r²SCAN+rVV10//rev-vdW-DF2 predicts that the reaction cod* + O* → cyclo[CH2CH2CHCHCH2CHCHCH]* + OH* on Rh(211) (cod: 1,5-cyclooctadiene) (remark: the same calculation in rev-vdW-DF2 missed its lab check; the slab's lower magnetic state isn't used) has a reaction barrier referenced to the separately adsorbed reactants of 1.51 eV.
ωB97X-D3(BJ) predicts that the reactant complex of the gas-phase abstraction Rh(acac)(cod) + H → Rh(cyclo[CH2CH2CHCHCH2CHCHCH])(acac) + H2 (doublet; acac: acetylacetonate, cod: 1,5-cyclooctadiene) has an entropy with respect to the infinitely separated reactants (298 K, 1 bar) of -84.5 J/(mol K), a Rh–H bond length (additional bond between the reactants) of 1.54 angstrom, a Rh-H Mayer bond order (extra bond between the reactants) of 0.87, a Hirshfeld charge of the first reactant fragment of 0.07 e and a summed atomic spin populations Σρ_spin of the reactant 1 fragment of 0.99.
r²SCAN + a Boltzmann size-effect model predicts that MAX-phase CGaV2 (single-crystalline, (0001) top surface, in-plane current with I ⟂ [11-20], specularity parameter p = 0 at all surfaces) (remark: not checked against measurements; its bulk resistivity comes from a calculation that missed its lab check) has a 295 K resistivity of a 5 nm-thick film of 22.8 μΩ·cm, a 295 K resistivity of a 10 nm-thick film of 20.1 μΩ·cm and a 295 K resistivity of a 20 nm-thick film of 18.7 μΩ·cm.
DD-r²SCAN gives Cu on In's site in bixbyite In2O3 (Ia-3) (on the In site with 6 O neighbours at a mean 2.19 Å, net spin 2 μB at charge 0 and 1 μB at charge -1, in a metastable form at charge 0) an acceptor level (0/-1) above E_v of 1.84 eV and an acceptor level (0/-1) below E_c of 1.68 eV.
HSE06 gives a Ga dangling bond (backed by three N) near the interface of SiO2 on the polar faces of GaN (0.7 Å into the GaN from interface 1, the Ga face, (0001), of GaN against SiO2, total charge 0, reaction: Ga• + H2 → Ga-H + H) (remark: one path at one site in one model; the released atom ends up bonded, not free; an end point may not be fully relaxed; not checked against measurements) an E_a (forward) of 0.93 eV, a backward barrier of 0.26 eV and a reaction energy of 0.67 eV.
rev-vdW-DF2 predicts that Mo((CH3)3CN)2(N(CH3)2)2 adsorbed on Mo/N-terminated β-Mo2N(001) has an adsorption-induced change in zero-point energy of 0.05 eV, a net Bader charge of the adsorbate of -1.38 e, a ΔWF on adsorption, 1.62 nm² per adsorbate of -0.96 eV and a highest harmonic wavenumber of the adsorbate of 3160 cm⁻¹.
RPBE gives cubic GaLi2Rh (F-43m) a unit-cell parameter a of 6.061 angstrom. Experimentally, GaLi2Rh (F-43m) has a = 6.032 Å (diffraction).
ωB97M-V//ωB97X-D3(BJ) predicts that the gas-phase dissociation CF3CH2OH⁻ (in loosely held pieces) → CF3CHOH + H⁻ (parent molecule: 2,2,2-trifluoroethanol) (remark: not checked against measurements; the ion is at best metastable) has a 0 K dissociation energy of 2.96 eV.